Simulation summary

Calculations on Mn [Cmcm, No. 63] with MEAM (force field) yield a cell volume per atom of 12.5 Å³/atom. Measurements on Mn (I-43m) find a volume of 12.20 Å³/atom (diffraction). With OFR2, we obtain for a Cl_S center (site 4 of 6) in Cd2HgZn3S6 [Pm, No. 6] (16.7% Cl) a computed largest energy gap near the Fermi level of 0.585 eV and a computed electronic gap between occupied and empty levels of 0.000 eV. Calculations on Hf5ZrC3O2 [P1, No. 1] with r²SCAN yield a formation enthalpy of -1.68 eV per atom. With HSE12s, we obtain for the (0001) surface of hexagonal YH3O3 [P63/m] (7.0 Å film) a computed lowest direct bandgap of 5.824 eV. With r²SCAN+rVV10, we obtain for the Ca2MgPd2(010) surface [Immm, No. 71] (11.7 Å film) (remark: doubtful: it includes the strain energy of another functional's geometry) an E_surf of 1.15 J/m^2. With r²SCAN-L, we obtain for In3AlP2Sb2 [Amm2, No. 38] a computed largest energy gap near the Fermi level of 0.300 eV and a computed electronic gap between occupied and empty levels of 0.300 eV. Calculations on a Pb_Ti center in TiSi2 [P3_212, No. 153] (1 in 9) with SevenNet-0 (machine-learned potential) yield a substitutional energy of 4.81 eV. With HSE, we obtain for a Sb_Se center (site 2 of 2) in Mg2Cd2Se3Te [C2, No. 5] (1 in 12) (remark: doubtful) a computed largest energy gap near the Fermi level of 1.220 eV, a total magnetization of the cell of 1 μ_B and a maximum spin magnetic moment on a single atom of 0.433 μ_B. Calculations on a neutral V_Sn center (3-fold site) in Ca3Pd2Sn3 [P-1, No. 2] (32-atom cell) with r²SCAN yield a mean outward NN displacement Δr around the defect of -0.095 Å and a largest displacement of a host atom of 0.324 Å. With LDA, we obtain for BaSrRu2O6 [P63/mmc] a density of states within about 0.4 eV of the Fermi energy of 0.609 states/eV per atom. With r²SCAN, we obtain for a neutral C_i center in Sr8AuAs5 [I-4, No. 82] (28-atom cell) a largest displacement of a host atom of 0.462 Å. With HSEsol, we obtain for V2GaC MAX phase a density of states within about 0.4 eV of the Fermi energy of 0.419 states/eV per atom. With GGA-PBEsol, we obtain for Y4MnRe5Ni2Si8 [I-42m, No. 121] a cell volume per atom of 16.1 Å³/atom. With rev-vdW-DF2, we obtain for a two-dimensional (2D) nanosheet of TeS2 [C2, No. 5] (2 layers) a conduction-band effective mass of 0.50 m_e. With LDA, we obtain for the LiUN2(001) surface [I4_1/amd, No. 141] (13.8 Å film) (remark: doubtful: it includes the strain energy of another functional's geometry) an E_surf of 1.02 J/m^2. With HSE, we obtain for the Sr2FeAuO6(11-20) surface [R-3, No. 148] (11.2 Å film) (remark: not the ground state) a maximum spin magnetic moment on a single atom of 3.482 μ_B. Calculations on a Cl_Te center (site 1 of 3) in a sheet of W2SeTe3 (1 in 18) with r²SCAN+rVV10 (remark: doubtful: it includes the strain energy of another functional's geometry) yield a substitutional energy of 0.19 eV. Calculations on CsCuF3 [P4/mbm, No. 127] with SevenNet-0 (machine-learned potential) yield a cell volume per atom of 17.5 Å³/atom. Calculations on Mg substituting for Al in Ti2AlN [P63/mmc] (1 in 8) with MACE-MPA-0 (machine-learned potential) yield a substitutional energy of 1.18 eV. Calculations on a neutral V_Rh center (site 1 of 2) in MgWRh6 [P4/mmm, No. 123] (32-atom cell) with HISS yield a density of states within about 0.4 eV of the Fermi energy of 0.484 states/eV per atom. Calculations on a Ga_Si center (9-fold site) in ScRh3Si7 [R-3c, No. 167] (1 in 28) with GGA-PBEsol yield a density of states within about 0.4 eV of the Fermi energy of 0.129 states/eV per atom. With r²SCAN+rVV10, we obtain for the Rb2LiCoCl6(11-20) surface [P-3m1, No. 164] (13.7 Å film) an E_surf of 0.32 J/m^2. Calculations on the LaCu3Ge2(10-10) surface [P6_3/mmc, No. 194] (3.5 Å film) with HSE yield a computed E_g of 0.00 eV. With GGA-PBEsol, we obtain for the (010) surface of TiSiGe [Fdd2] (10.8 Å film) a work function φ of 4.01 eV.